{"compound": "orthorhombic Ga8PAs6Sb", "space_group": "Pmm2", "system": "-2% biaxial strain in the (001) plane", "method": "PET-OMAD-S (machine-learned potential)", "cell volume per atom [Å3/atom]": 22.5}
{"compound": "tetragonal HfTi4N5", "space_group": "I4/m", "system": "+1% uniaxial strain along [001]", "method": "PBE", "cell volume per atom [Å3/atom]": 10.1}
{"compound": "PrCo3Ga2", "space_group": "P6/mmm", "method": "PBE", "cell volume per atom [Å3/atom]": 15.5}
{"compound": "W3Mo5N8", "space_group": "P-3m1", "system": "-2% uniaxial strain along [1-100]", "method": "PBEsol", "cell volume per atom [Å3/atom]": 9.8}
{"compound": "trigonal Sn2GeC", "space_group": "P3m1", "method": "PBE", "cell volume per atom [Å3/atom]": 23.1}
{"compound": "hcp Ge", "method": "PBEsol", "cell volume per atom [Å3/atom]": 18.2, "measured": "Ge (Fd-3m): volume 22.63 Å³/atom (298 K, diffraction)"}
{"compound": "orthorhombic PtNiGeSi", "space_group": "Pmn21", "method": "MACE-MPA-0 (machine-learned potential)", "cell volume per atom [Å3/atom]": 14.6}
{"compound": "3C-SiC", "space_group": "F-43m", "method": "PBE", "cell volume per atom [Å3/atom]": 10.5, "measured": "volume 10.35 Å³/atom (diffraction)"}